| crystal | symmetry | system | method | remark | result | observed |
|---|---|---|---|---|---|---|
| MgYCo4 | F-43m | - | PET-OMat-S (machine-learned potential) | - | K_0 110 GPa | - |
| trigonal Sn7Ge4Si | P3m1 | biaxial ε_∥ = +1.6%, (0001) plane | DFT (r2SCAN) | - | volume 30.4 A^3/atom | - |
| cubic LiBC4N4 | P-43m | - | DFT (PBEsol) | without LO-TO splitting | highest Γ-point phonon frequency 2282 cm^-1 | - |
| tetragonal IrPtRu2Ni4Si4 | I4mm | - | DFT (PBEsol) | - | ΔH_f -0.55 eV/atom | - |
| tetragonal BiNbO4 | I41/amd | - | PET-OMAD-S (machine-learned potential) | - | volume 15.5 A^3/atom | BiNbO4 (P-1): volume 13.55 Å³/atom (diffraction) |
| rhombohedral Ag2YInI6 | R3 | - | DFT (LDA) | - | hole effective mass (harmonic mean over directions) 1.027 m₀ | - |
| orthorhombic MgCr2O5 | Cmcm | - | CHGNet 0.3.0 (machine-learned potential) | - | volume 13.2 A^3/atom | - |
| tetragonal HfTaAl2 | P4/mmm | - | hybrid DFT (HSE06) | - | theoretical electronic band gap 0.00 eV | - |
| V2Pd | P4/nmm | at 6 GPa | DFT (PBEsol) | without LO-TO splitting | highest Γ-point phonon frequency 344 cm^-1 | - |
| rhombohedral PdPt2Pb2 | R-3m | - | DFT (PBEsol) | without LO-TO splitting | highest Γ-point phonon frequency 159 cm^-1 | - |
| MoS2 | P63mc | - | MS-PBEl | - | theoretical electronic band gap 0.00 eV | - |
| orthorhombic Ti4CN3 | Pmmm | - | DFT (PBEsol) | - | DOS within ~0.2 eV of E_F 0.385 states/eV per atom; G_VRH 207.3 GPa; polycrystalline Young's modulus (Hill) 502.9 GPa; Poisson's ratio (Hill) 0.213; longitudinal wave velocity of the polycrystalline aggregate 10.26 km s⁻¹; speed of sound (shear waves, polycrystal) 6.199 km s⁻¹ | - |
| SnSi3 | P3m1 | - | PET-OMat-S (machine-learned potential) | - | volume 23.9 A^3/atom | - |
| MgLuNO | Pmma | - | DFT (r2SCAN) | - | static ε_r 49.5 | - |
| SnSi5 | I-4m2 | +3% uniaxial strain along [001] | DFT (PBEsol) | - | volume 22.4 A^3/atom | - |
| Al2STeSe | Cc | - | DFT (PBEsol) | - | speed of sound (shear waves, polycrystal) 2.215 km s⁻¹; Debye temperature from elastic wave velocities 246.6 K | - |